| Formula | Space group | System | Method | Remark | Result | expt. |
|---|---|---|---|---|---|---|
| cadmium germanium nitride (CdGeN₂) | P3m1, trigonal | - | PBEsol | - | formation energy per atom 0.22 eV/atom | - |
| Si₂CGe | Pmn2₁, orthorhombic | (100) slab, 6.7 Å thin film | PBE | - | conduction band minimum below the vacuum level 4.40 eV | - |
| SnGe2WO8 | Cmm2 | B substituting for Ge (site 2 of 2), 1 in 4 | PBEsol | - | ΔE_sub -0.42 eV | - |
| GeBi₂Te₄ | R3m, rhombohedral | sheet, layer number N = 1 | LDA | doubtful | conduction band minimum below the vacuum level 4.65 eV | - |
| beta-AlGaO₃ | - | (100) slab, 5.9 Å thin film | PBE | - | specific surface energy 0.58 J/m2 | - |
| Hg₃S₂Te | P3m1, trigonal | (112̄0) slab, 4.4 Å thin film | PBEsol | - | computed E_g^dir 1.403 eV | - |
| BaTe₂O₆ | P2₁/m, monoclinic | - | r²SCAN | - | a 5.597 angstrom; b 7.363 angstrom; unit-cell edge length c 7.015 angstrom | - |
| VNb₃C₂ | P3m1, trigonal | (112̄0) slab, 7.7 Å thin film | PBE | - | specific surface energy 2.92 J/m2 | - |
| WMoSe4 | Pmmn | sheet, 2 layers | PBE | - | computed E_g^dir 1.327 eV | bulk WMoSe4 (alloy, P63/mmc): smallest direct gap 1.56 eV (optical absorption at room temperature) |
| ordered Ge₁.₅Si₁.₅N₄ | Imm2, orthorhombic | - | HSE06@PBE | - | computed band gap 3.40 eV | - |
| MgNiTi2O6 | R3 | neutral Mg vacancy, 40-atom cell, from the pure elements | PBEsol | - | formation enthalpy 6.71 eV | - |
| chalcopyrite cadmium germanium diarsenide | - | (110) slab, 4.3 Å thin film | PBE | - | conduction band minimum below the vacuum level 4.36 eV | - |
| WTaGe₂Si₂ | Amm2, orthorhombic | (010) slab, 7.0 Å thin film | PBE | doubtful: it includes the strain energy of another functional's geometry | specific surface energy 1.91 J/m2 | - |
| tungsten(IV) telluride (WTe₂) | - | sheet | PBEsol | - | E_vac − E_VBM 4.76 eV | - |
| ordered Hg₀.₈Zn₀.₂Se | R3m, rhombohedral | (112̄0) slab, 8.5 Å thin film | r²SCAN+D3(BJ) | doubtful: it includes the strain energy of another functional's geometry | specific surface energy 0.29 J/m2 | - |
| FeRuSr₂O₆ | Fm3̄m, cubic | gallium incorporated on the iron sublattice, 1 in every 4 substituted | PBE | not the ground state; doubtful | average DOS within approximately ±0.4 eV of the Fermi level 0.382 states/eV per atom; spin polarisation near the Fermi level 26.05 %; cell spin magnetic moment 23.27 μ_B | - |
| SnPtS | P2₁3, cubic | (001) slab, 9.2 Å thin film | PBEsol | - | computed band gap 0.53 eV | - |
| rock-salt hafnium(III) nitride | - | (001) slab, 13.6 Å thin film | r²SCAN+D3(BJ)-ATM | - | average DOS within approximately ±0.2 eV of the Fermi level 0.272 states/eV per atom | - |
| Au₂LiKS₂ | Amm2, orthorhombic | (010) slab, 14.7 Å thin film | r²SCAN | doubtful: the cells may differ in a second way, such as a distortion that only some of them made, so their differences needn't come from the stated change | E_vac − E_VBM 4.81 eV | - |
| ZnCaCd₂Mg₂O₆ | Cm, monoclinic | - | PBEsol+D3(BJ) | - | average electron effective mass 0.25 m0 | - |
| B2 WMo | Pm-3m | (110) surface, 13.3 Å film | PBE | - | average DOS within approximately ±0.2 eV of the Fermi level 0.674 states/eV per atom | - |
| ScB2 | - | (11-20) film, about 11 Å thick, with Zr for the outermost Sc | PBE | - | average DOS within approximately ±0.2 eV of the Fermi level 0.411 states/eV per atom | - |
| Sn₃S₂Se₄ | Cm, monoclinic | sheet, layer number N = 1 | MACE-MPA-0+D3(BJ) (machine-learned potential) | - | cleaving energy 0.37 J/m2 | - |
| ZnMnF₄ | Cmmm, orthorhombic | neutral fluorine vacancy (next to 2 Mn and 1 Zn), 24-atom supercell | revPBE | - | cell spin magnetic moment 19 μ_B; maximum local spin moment 4.644 μ_B | - |